compound & space group & system & method & remark & result & experimental value \\
\hline
Mo$_4$TiTa & #164 & - & GAM & - & theoretical energy band gap 0.0 eV & - \\
SrBi2O4 & C2/m & +1% uniaxial strain along [001] & RS-DDH+SOC & - & theoretical smallest direct gap 4.170 eV & - \\
Mg3Zn2O5 & I4/mmm & +1.8% shear strain between [001] and [100] & DFT-PBEsol & - & theoretical smallest direct gap 3.074 eV & - \\
indium mononitride & - & +4.5% shear strain between [1-100] and [0001] & PBEsol on HSE06 bands+SOC & doubtful: the differences between the cells may be largely numerical noise or rounding & isotropic average of the electron mobility at T = 300 K 5670 cm²/(V s) & InN (wurtzite, P63mc): electron mobility 3200 cm²/(V s) (298 K, low doping) \\
ordered Cd$_{0.75}$Zn$_{0.25}$Se & #38 & +3.6% shear strain between [010] and [100] & PET-OMat-S (machine-learned potential) & without LO-TO splitting & highest phonon wavenumber at q = 0 (without LO–TO splitting) 183 cm⁻¹ & - \\
SnPdSc & #216 & - & DFT-r2SCAN & - & K$_0$ 103 GPa & - \\
FrScO2 & P63/mmc & - & DFT-PBEsol & - & elastic constant C$_{13}$ 35.22 GPa; elastic constant C$_{33}$ 191.8 GPa; elastic constant C$_{44}$ 26.64 GPa; Poisson's ratio (Hill) 0.285; aggregate compressional wave velocity V$_P$ 4.731 km s⁻¹; shear sound speed (polycrystalline) 2.594 km s⁻¹ & - \\
rock salt tantalum(IV) carbide & - & -1.6% biaxial strain in the (110) plane & PET-OMat-S (machine-learned potential) & - & energy difference ΔE with respect to the unstrained lattice 11.09 meV/atom; average in-plane stress (tensile positive) -10.13 GPa & - \\
Sn$_4$GaZnRh$_6$ & #191 & on the lattice of Co6ZnGaSn4 & DFT-PBEsol & - & theoretical energy band gap 0.0 eV & - \\
T′-lanthanum copper oxide & - & +1% biaxial strain in the (110) plane & DFT-PBEsol & - & average volume per atom 14 Å³/atom & unstrained La2CuO4 (Cmce): volume 13.58 Å³/atom (diffraction) \\
ordered In$_{0.5}$Al$_{0.5}$Si & #123 & - & DFT (LDA) & - & lowest Γ-point phonon frequency excluding acoustic modes (imaginary reported as negative) 70.30 cm⁻¹ & - \\
ordered ZnS$_{0.25}$Se$_{0.75}$ & #156 & -0.5% biaxial strain in the (0001) plane & DFT-PBEsol & - & static k value 10 & - \\
SnGe$_8$C$_3$ & #25 & - & DFT-r2SCAN & - & ρ 5.612 g/cm3; mean nearest-neighbour distance 2.218 angstrom; lattice parameter along the a axis 3.577 angstrom; lattice constant b 3.765 angstrom; lattice parameter c 16.16 angstrom; mean C-site bond distance (CN = 4) 2.085 angstrom & - \\
Hg4SiGe3Te4 & P3m1 & -2.25% biaxial strain in the (0001) plane, other dimensions held & DFT (LDA) & - & mean density of states in a window of roughly ±0.4 eV centred on E$_F$ 0.281 states/eV per atom; average in-plane stress (tensile positive) -2.487 GPa & - \\
IrCsSe$_2$ & #166 & - & SevenNet-l3i5 (machine-learned potential) & - & G$_{Hill}$ 23.19 GPa; polycrystalline Young's modulus (Hill) 61.85 GPa; elastic constant C$_{11}$ 106.0 GPa; elastic constant C$_{12}$ 41.04 GPa; elastic constant C$_{13}$ 45.66 GPa; elastic constant C$_{33}$ 83.03 GPa & - \\
MgTiZnPt & F-43m & - & AM05 & - & mean density of states in a window of roughly ±0.2 eV centred on E$_F$ 0.499 states/eV per atom; mean carrier speed at the Fermi energy 2.915 10⁵ m/s & - \\
Mn$_2$BeO$_3$ & #44 & on the lattice of BeZn2O3 & DFT-PBEsol & without LO-TO splitting & highest phonon wavenumber at q = 0 (without LO–TO splitting) 793 cm⁻¹ & - \\
strontium titanium trioxide & #11 & -3% uniaxial strain along [001] & HISS & - & theoretical energy band gap 6.6 eV & unstrained SrTiO3 (perovskite): band gap 3.2 eV (approximate value) \\
NbGe & P213 & - & DFT-r2SCAN & - & ρ 8.115 g/cm3; mean nearest-neighbour distance 2.602 angstrom; lattice parameter along the a axis 5.136 angstrom; mean Nb-site bond distance (CN = 13) 2.939 angstrom & - \\
MgCd2ZnSO3 & Pm & +1.6% uniaxial strain along [010], other dimensions held & HSE12s & - & lowest Γ-point phonon frequency excluding acoustic modes (imaginary reported as negative) 70.67 cm⁻¹ & - \\
CaAg2Cu4 & I4/mmm & - & DFT (LDA) & - & average volume per atom 15 Å³/atom & - \\
In5AlN3P3 & P3m1 & - & DFT-HSE06 & - & mean density of states in a window of roughly ±0.4 eV centred on E$_F$ 0.038 states/eV per atom & - \\
Sc2In2AlN5 & R3m & - & DFT-PBEsol & - & G$_{Hill}$ 117.3 GPa; polycrystalline Young's modulus (Hill) 295.7 GPa; elastic constant C$_{11}$ 389.9 GPa; elastic constant C$_{12}$ 130.3 GPa; elastic constant C$_{13}$ 101.4 GPa & - \\
InAgMg$_2$Se$_4$ & #121 & +0.75% biaxial strain in the (100) plane & DFT-r2SCAN & - & lowest Γ-point phonon frequency excluding acoustic modes (imaginary reported as negative) 46.61 cm⁻¹; mean electronic dielectric constant ε$_∞$ 5.596; mean long-wavelength refractive index 2.365 & - \\
B3 beryllium telluride & - & +0.5% biaxial strain in the (111) plane & DFT-PBEsol & - & average volume per atom 22 Å³/atom & - \\
SrHOBr & #186 & on the lattice of SrHOCl & HSE06+BSE & - & real part of the complex refractive index at 589 nm with excitonic effects 1.893 & - \\
In$_5$P$_2$AsN$_2$ & #160 & - & DFT-r2SCAN & - & lowest Γ-point phonon frequency excluding acoustic modes (imaginary reported as negative) 34.37 cm⁻¹ & - \\
Al$_3$ZrHf$_2$ & #65 & - & PET-OMat-S (machine-learned potential) & - & K$_0$ 105 GPa & - \\
NaIrS2 & P-3m1 & - & mBEEF & - & average volume per atom 18 Å³/atom & - \\
monoclinic wolframite scandium orthoniobate & - & +1% uniaxial strain along [001] & DFT-PBEsol & - & energy difference ΔE with respect to the unstrained lattice 0.727 meV/atom; applied uniaxial stress (σ > 0 for tension) 2.039 GPa & - \\
SnLaRbBr$_6$ & #149 & -1% biaxial strain in the (11-20) plane & DFT-r2SCAN & - & energy difference ΔE with respect to the unstrained lattice 0.247 meV/atom; average in-plane stress (tensile positive) -0.094 GPa & - \\
Al$_3$CuPt$_4$ & #123 & on the lattice of Ni4CuAl3 & HSE12s & - & mean density of states in a window of roughly ±0.2 eV centred on E$_F$ 0.252 states/eV per atom & - \\